{"formula": "Ga4TeSe2S", "sg": "No. 156", "case": "-3% biaxial strain in the (0001) plane", "xc": "PBE+D3(BJ)", "remark": "without LO-TO splitting", "top zone-centre optical mode [cm^-1]": 338}
{"formula": "SnSi9", "sg": "No. 119", "case": "-1% uniaxial strain along [001]", "xc": "DFT (PBEsol)", "a-axis length [Å]": 3.929, "unit-cell edge length c [Å]": 27.47, "ρ_calc [g/cc]": 2.908, "mean nearest-neighbour (NN) spacing [Å]": 2.380, "shortest Si nearest-neighbour distance [Å]": 2.358, "longest Si–X distance (X = first-shell neighbor) [Å]": 2.531}
{"formula": "α-PbO2-type germanium dioxide", "sg": "No. 60", "observed": "GeO2 (P42/mnm): volume 9.26 Å³/atom (diffraction)", "xc": "DFT (PBE)", "cell volume per atom [Å^3/atom]": 9.7}
{"formula": "WS2", "case": "sheet", "xc": "HSE06@PBE", "electron affinity (EA) [eV]": 3.40}
{"formula": "WSeTe", "case": "sheet, +1.2% biaxial strain in its plane", "xc": "DFT-LDA", "remark": "without LO-TO splitting", "top zone-centre optical mode [cm^-1]": 284}
{"formula": "AuCu3-type YIn3", "observed": "volume 24.33 Å³/atom (diffraction)", "xc": "DFT-LDA", "cell volume per atom [Å^3/atom]": 23.0}
{"formula": "LaTiNO2", "sg": "No. 51", "case": "at 10 GPa", "xc": "DFT-LDA", "hole conductivity effective mass (directional harmonic mean) [m₀]": 0.371}
{"formula": "La2FeAlO6", "sg": "No. 123", "xc": "DFT (PBE)", "formation enthalpy [eV per atom]": -2.81}
{"formula": "GaP", "sg": "R-3m", "case": "-1% biaxial strain in the (11-20) plane", "observed": "unstrained GaP (zincblende, F-43m): smallest direct gap 2.78 eV (300 K, at zone centre)", "xc": "r2SCAN meta-GGA", "calculated direct band gap [eV]": 1.503}
{"formula": "Ti2Nb2CN3", "sg": "No. 139", "case": "+1.2% shear strain between [110] and [001]", "xc": "PET-MAD-S 1.6 (machine-learned potential)", "strain energy per atom [meV/atom]": 0.408, "τ [GPa]": 1.068}
{"formula": "CoNi3", "sg": "No. 65", "observed": "CoNi3 (Fm-3m): ordered moment 1.9 μB (for Co, neutron diffraction)", "xc": "r2SCAN meta-GGA", "DOS within ~0.2 eV of EF [states/eV per atom]": 0.980, "⟨vF⟩ [10⁵ m/s]": 3.117, "spin polarisation in the vicinity of the Fermi level [%]": -73.50, "maximum atom-resolved spin moment [μB]": 1.915}
{"formula": "Hf3ZrS8", "sg": "No. 121", "xc": "DFT (PBE)", "hole conductivity effective mass (directional harmonic mean) [m₀]": 0.405}